We ran GFN1-xTB (tight binding) on MoS8W3 (space group #187) and found that its V/N is 17.1 Å^3/atom.

We ran DFT-PBE on Bi2MnY (space group #139) (under biaxial strain of +3% in the (100) plane) and found that its V/N is 27.0 Å^3/atom.

We ran DFT-PBE on Li2MnCd2Si3 (space group Pn-3m) and found that its V/N is 17.3 Å^3/atom.

We ran PET-OMat-S (machine-learned potential) on Ge3Ir4Ni2 (space group #38) and found that its V/N is 14.0 Å^3/atom.

When Pt3SSe4Te (space group #8) (pressure: 3 GPa) is calculated with DFT (LDA), the V/N is 19.4 Å^3/atom.

We ran rev-vdW-DF2 on Ge4SSe3 (space group #6) (uniaxial strain ∥ [001]: +1%) and found that its V/N is 23.0 Å^3/atom.

We ran MEAM (force field) on FeMnNi6 (space group #123) (uniaxial strain ∥ [001]: +2%) and found that its V/N is 11.3 Å^3/atom.

We ran DFT-r2SCAN on B32 GaLi and found that its V/N is 14.9 Å^3/atom. In the lab, it shows a volume of 14.67 Å³/atom (diffraction).

When κ-Fe3AlC (space group Pm-3m) is calculated with DFT-PBEsol, the V/N is 10.4 Å^3/atom.

We ran MACE-MPA-0 (machine-learned potential) on C8GeSi7 (space group #160) and found that its V/N is 10.8 Å^3/atom.

When Cd3O8Sn2Zn (space group #6) is calculated with DFT-PBEsol, the V/N is 12.3 Å^3/atom.

We ran PBE+D3(BJ) on ReSTe (space group R3m) (at 2 GPa) and found that its V/N is 19.2 Å^3/atom. In experiments on ReSTe (F-43m) at ambient pressure, the volume is 21.11 Å³/atom (296 K, diffraction).